layered cesium antimony iodide, at the r2SCAN+rVV10 geometry by G0W0 from HSE06 => computed band gap 2.5 eV; vs experimental value: band gap = 2.05 eV (layered perovskite)
Ca12Al14O33 (C12A7) in I-4 by PBE0 => NAC-corrected ω_max at Γ 935 cm⁻¹
spinel MnCr2S4 in Fd-3m by MS2 => longitudinal sound velocity 6.08 km/s, transverse sound velocity 3.15 km/s, TD 396 K
KYbW2O8 (potassium ytterbium tungstate) in C2/c by rev-vdW-DF2 => a-axis lattice constant 10.673 Å, lattice parameter b 10.343 Å, unit-cell edge length c 7.516 Å, β 130.83 degrees
hexagonal pentatitanium trisilicide by GGA-PBE => unit-cell edge length c 5.130 Å; vs experimental value: c = 5.162 Å (hexagonal)
YB6 (yttrium hexaboride) in Pm-3m by B3LYP => TD 712 K; vs experimental value: Debye temperature = 706 K (CaB6-type cubic, single crystal, calorimetric, low-temperature specific heat)
sulvanite copper niobium selenide by r²SCAN => a-axis lattice constant 5.664 Å; vs experimental value: a = 5.654 Å (powder)
spinel manganese ferrite in Fd-3m by r²SCAN => bulk modulus K 171 GPa; vs experimental value: bulk modulus = 185 GPa (spinel)